Simulation summary

Formula	Space group	Functional	Result	observed
europium(II) sulfate	Cmcm	GGA-PBEsol	energy to lift an f electron into the empty bands, in the Hubbard-I limit 3.7 eV	-
Na4LiAu3O4	Fmm2	r2SCAN meta-GGA	density 6.35 g/cm³; energy above competing phases 13 meV/atom; cohesive energy 3.41 eV/atom	-
K2Cr2S5	Fdd2	GGA-PBE	density 2.23 g/cm³; energy above competing phases 135 meV/atom; cohesive energy 3.55 eV/atom	-
WCo5P3	Amm2	r2SCAN meta-GGA	net magnetic moment 0.41 μB per atom	-
NiOsO3(OH)	Pc	r²SCAN+U	net magnetic moment 0.00 μB per atom	-
TlTiS2	R3m	r²SCAN+rVV10	density 6.31 g/cm³; energy above competing phases 9 meV/atom; cohesive energy 4.58 eV/atom; states at Fermi level 0.59 per eV per atom	-
Rb2AuI	P-6m2	GGA-PBE	volume 61.1 Å³ per atom	-
CaF2	Fddd	GGA-PBE	volume 14.2 Å³ per atom	CaF2 (Fm-3m): volume 13.59 Å³/atom (diffraction)
Ca2MgMoO6	P21/c	r²SCANh	formation energy -2.88 eV per atom	-
magnesium silicide	Cmc21	GGA-PBE	density 2.11 g/cm³; cohesive energy 2.57 eV/atom; states at Fermi level 0.25 per eV per atom	Mg2Si (Fm-3m): density 1.98 g/cm³ (300 K)
Mn3Sb2O6	P1	r²SCAN+U	density 4.39 g/cm³	-
SrTiN2	P21/c	HSE06 hybrid DFT	calculated band gap 2.80 eV	SrTiN2 (P4/nmm): band gap 1.63 eV (polycrystal, optical absorption edge)
La6PtI10	P-1	r²SCAN+rVV10	volume 41.7 Å³ per atom	-
ordered Rb0.5K1.5S	P-4m2	G₀W₀@r²SCAN	least direct gap by G0W0 from r2SCAN 4.17 eV; excess of the least direct gap over the band gap by G0W0 from r2SCAN 0.08 eV	-
UMnB4	Cmmm	GGA-PBE	formation energy -0.59 eV per atom	-
Na5AgO4	Cmcm	GGA-PBE	density 3.00 g/cm³; energy above competing phases 146 meV/atom; cohesive energy 2.96 eV/atom; states at Fermi level 0.49 per eV per atom	-
BiIrF6	R-3	r2SCAN meta-GGA	density 7.15 g/cm³; energy above competing phases 54 meV/atom	-
tin disulfide	P-3m1	GGA-PBE	volume 27.6 Å³ per atom	-
rubidium hexabromoplatinate	P-3m1	r²SCAN+rVV10	volume 31.5 Å³ per atom	-
RbNiO2	Pna21	a study of an altermagnet's splitting in HSE06 (with r²SCAN+U's k-mesh correction)	mean altermagnetic splitting in HSE06 0.015 eV	-
Ba2SeBr3	P-1	HSE06 hybrid DFT	calculated band gap 3.07 eV	-
KCrSe2	Fd-3m	GGA-PBE	calculated band gap 0.71 eV	-
CoInO3	Pnma	GGA-PBE	calculated band gap 0.29 eV	-
Mn2CrCl6	Pnnm	r²SCAN+U+rVV10	largest atomic moment 4.44 μB; magnetisation 0.00 T; lead of parallel spins over the best other order -27 meV per magnetic atom	-